When NaRhS₂ (P3̄m1, No. 164) (uniaxially strained by -1% along [112̄0]) is calculated with SevenNet-0 (machine-learned potential), the mean atomic volume is 18.4 Å³/atom. When Zn₃V₂O₈ (P1̄, No. 2) (at a pressure of 10 GPa) is calculated with Hartree-Fock, the mean atomic volume is 11.5 Å³/atom. We ran MS-PBEl on cubic ZrO₂ and found that its mean atomic volume is 11.1 Å³/atom. As measured, it has a volume of 11.34 Å³/atom (diffraction). We ran PET-MAD-S 1.6+D3(BJ) (machine-learned potential) on MgCd₃S₂Te₂ (Cm, No. 8) and found that its mean atomic volume is 28.7 Å³/atom. When CaTlSCl (R3m) is calculated with r2SCAN+rVV10+SOC, the mean atomic volume is 27.4 Å³/atom. We ran DFT (r2SCAN) on Be2Ti (P6/mmm) and found that its mean atomic volume is 11.4 Å³/atom. We ran MEAM (force field) on MoPd₄ (R3̄m, No. 166) (+1.5% (0001) biaxial strain) and found that its mean atomic volume is 15.1 Å³/atom. We ran SevenNet-0 (machine-learned potential) on ZrTi₂TaN₄ (P2/m, No. 10) and found that its mean atomic volume is 10.6 Å³/atom. We ran SCAN+rVV10 on SnSiP₂ (I4̄2d, No. 122) and found that its mean atomic volume is 21.5 Å³/atom. We ran mBEEF on RuPdNi₂Si₈ (P4/mmm, No. 123) and found that its mean atomic volume is 13.9 Å³/atom. When CuIn₃Sb₂Te₂ (P4̄m2, No. 115) (uniaxially strained by -1% along [100]) is calculated with BEEF-vdW, the mean atomic volume is 34.7 Å³/atom. We ran DFT (PBEsol) on Mg₄CuGa (I422, No. 97) and found that its mean atomic volume is 18.8 Å³/atom. We ran PET-OMat-S (machine-learned potential) on NiPt4 (C2/m) and found that its mean atomic volume is 14.8 Å³/atom. We ran mBEEF on MgLa₃Y₂ (P4/mmm, No. 123) and found that its mean atomic volume is 33.8 Å³/atom. When FeCo₂Sb (I4/mmm, No. 139) (-1.5% (001) biaxial strain) is calculated with CHGNet 0.3.0 (machine-learned potential), the mean atomic volume is 13.3 Å³/atom. We ran DFT (r2SCAN) on BaZn₂GaSn (I4mm, No. 107) and found that its mean atomic volume is 23.8 Å³/atom. We ran DFT (LDA) on ZrNbTiN3 (P6322) and found that its mean atomic volume is 10.8 Å³/atom. When Pt₄ZnCuAl₂ (Cmmm, No. 65) is calculated with DFT (PBEsol), the mean atomic volume is 13.8 Å³/atom. When Y₃C (Immm, No. 71) is calculated with hybrid DFT (HSE06), the mean atomic volume is 25.8 Å³/atom. When YNbGe (P4/nmm) is calculated with DFT (PBEsol), the mean atomic volume is 20.6 Å³/atom. We ran PBEsol+D3 on GaAl₂As₃ (P3m1, No. 156) and found that its mean atomic volume is 22.8 Å³/atom. When GePb₂Te₃ (P3̄m1, No. 164) is calculated with DFT (LDA), the mean atomic volume is 29.8 Å³/atom. When TiIr (Cmmm, No. 65) is calculated with optB88-vdW, the mean atomic volume is 15.1 Å³/atom. When TiIr (P4/mmm) is measured, the volume is 15.21 Å³/atom (diffraction). We ran N12 on SnO2 (Ima2) and found that its mean atomic volume is 27.6 Å³/atom. Experimentally, SnO2 (P42/mnm) has a volume of 11.92 Å³/atom (diffraction). When Hf₂SSe₂Te (Pm, No. 6) is calculated with HSE06+D3(BJ), the mean atomic volume is 24.6 Å³/atom. We ran DFT (PBEsol) on Cd₂ZnO₃ (Cc, No. 9) and found that its mean atomic volume is 14.5 Å³/atom. We ran HSE03 on ZnPd₂Cu (Fm3̄m, No. 225) (-1.6% (110) biaxial strain) and found that its mean atomic volume is 13.5 Å³/atom. We ran PET-OMat-S (machine-learned potential) on CaRh₃Sn₂ (P6mm, No. 183) and found that its mean atomic volume is 20.5 Å³/atom. We ran rev-vdW-DF2 on Pt2Si (I4/mmm) and found that its mean atomic volume is 15.6 Å³/atom. As measured, Pt2Si (I4/mmm) has a volume of 15.49 Å³/atom (diffraction). When MnAg₂AuS₄ (I4̄2m, No. 121) (+0.5% (001) biaxial strain) is calculated with DFT (r2SCAN), the mean atomic volume is 21.6 Å³/atom. When TaWIr6 (P4/mmm) is calculated with DFT (r2SCAN), the mean atomic volume is 14.7 Å³/atom. When Pd₄Cu₃ (R3, No. 146) is calculated with EAM (force field), the mean atomic volume is 13.7 Å³/atom.